First-principles data

When T2-MgAl2C2 (at 8 GPa) is calculated with GW (G0W0 from LDA), the calculated smallest direct gap is 3.926 eV.
As measured, ZrO2 (tetragonal, P42/nmc) has a smallest direct gap of 5.87 eV (film, nanostructure, 5 nm layers in Al2O3 nanolaminate, Al2O3 absorption subtracted, optical transmission and reflection). When ZrO2 (P42/nmc) (+2% biaxial strain in the (001) plane) is calculated with rVV10, the calculated smallest direct gap is 3.698 eV.
In experiments on YOF (R-3m) at ambient pressure, the band gap is 7.2 eV (powder). We ran GGA-PBE on rhombohedral YOF (R-3m, rhombohedral) (at 10 GPa) and found that its calculated smallest direct gap is 5.168 eV.
Experiment gives Mg2Si (Fm-3m) a smallest direct gap of 2.17 eV. We ran GW (G0W0 from PBE) on cubic Mg2Si and found that its calculated smallest direct gap is 2.377 eV.
As measured, unstrained CdSe (zincblende, F-43m) has a band gap of 1.67 eV. We ran HSE06@PBE on cubic CdSe (F-43m, cubic) (biaxially strained by +1.6% in the (001) plane) and found that its calculated smallest direct gap is 1.271 eV.
We ran optB88-vdW on half-Heusler ScPdSb (F-43m, cubic) and found that its calculated smallest direct gap is 1.096 eV.
We ran RPBE on O3-LiCoO2 (biaxially strained by -1.5% in the (0001) plane) and found that its calculated smallest direct gap is 0.955 eV.
When antifluorite Li2S (Fm-3m) (+3% biaxial strain in the (110) plane, other dimensions held) is calculated with GW (G0W0 from PBE), the calculated smallest direct gap is 5.689 eV.
As measured, BP (F-43m) has a smallest direct gap of 4.25 eV (film, photo- and electroreflectance). When wurtzite BP is calculated with GW (G0W0 from PBE), the calculated smallest direct gap is 3.595 eV.
When Ge5Si (I-4m2, tetragonal) is calculated with r²SCAN, the calculated smallest direct gap is 0.748 eV.
In the lab, BeTe (F-43m) shows a smallest direct gap of 4.2 eV. We ran GW (G0W0 from PBEsol) on BeTe (F-43m) and found that its calculated smallest direct gap is 4.603 eV.
In experiments on unstrained NaBr (NaCl structure, Fm-3m), the band gap is 7.5 eV (approximate value). We ran r²SCAN+rVV10 on NaBr (Fm-3m, cubic) (lattice fixed to that of AgBr) and found that its calculated smallest direct gap is 5.313 eV.
When ordered AlP0.5Sb0.5 (P3m1, trigonal) is calculated with PBE+D3(BJ), the calculated smallest direct gap is 0.331 eV.
Measurements on unstrained GeO2 (rutile, P42/mnm) find a band gap of 4.6 eV. We ran PBE0@PBE on rutile GeO2 (P42/mnm) (+1.5% biaxial strain in the (100) plane) and found that its calculated smallest direct gap is 3.881 eV.
When PbF2 (Fm-3m) is measured, the band gap is 5.0 eV (cubic). We ran HSEsol on fluorite-type PbF2 and found that its calculated smallest direct gap is 5.786 eV.
Experiment gives unstrained NaInO2 (rhombohedral delafossite, R-3m) a band gap of 3.9 eV (powder, diffuse reflectance spectroscopy). We ran PBE0@PBE on NaInO2 (R-3m, rhombohedral) (uniaxial strain ∥ [0001]: -0.5%) and found that its calculated smallest direct gap is 4.298 eV.
Experimentally, GaP (zincblende, F-43m) at ambient pressure has a smallest direct gap of 2.8 eV (0 K). We ran B3LYP on 3C-GaP (at 8 GPa) and found that its calculated smallest direct gap is 3.803 eV.
Experimentally, unstrained AlSb (F-43m) has a smallest direct gap of 2.22 eV (300 K). We ran HSE06 on AlSb (F-43m, cubic) (uniaxial strain ∥ [110]: -1.5%) and found that its calculated smallest direct gap is 2.314 eV.
As measured, SiC (F-43m) has a smallest direct gap of 6.0 eV (cubic, 300 K). We ran PBE+D3 on β-SiC (remark: doubtful) and found that its calculated smallest direct gap is 4.553 eV.
Experiment gives SrCl2 (Fm-3m) at ambient pressure a band gap of 7.5 eV (Cl K and L2). When fluorite-type SrCl2 (Fm-3m) (at 3 GPa) is calculated with GW (G0W0 from LDA) (remark: doubtful: the step to a band edge, which was taken from another method's bands, may not hold here), the calculated smallest direct gap is 8.040 eV.
In experiments on AlP (F-43m) at ambient pressure, the smallest direct gap is 3.6 eV (298 K). When zincblende AlP (F-43m, cubic) (at 6 GPa) is calculated with r²SCAN+D3(BJ), the calculated smallest direct gap is 4.123 eV.
In the lab, Mg2Ge (Fm-3m) shows a smallest direct gap of 1.64 eV. We ran mBJ on antifluorite Mg2Ge and found that its calculated smallest direct gap is 1.671 eV.
We ran HSE06@PBE on InAl2As3 (P3m1, trigonal) (lattice fixed to that of GaAl2As3) and found that its calculated smallest direct gap is 2.075 eV.
We ran GW (G0W0 from PBE) on ordered Mg0.5Hg0.5S (P-4m2, tetragonal) ((001) plane strained biaxially by +2%, remaining dimensions unchanged) and found that its calculated smallest direct gap is 1.852 eV.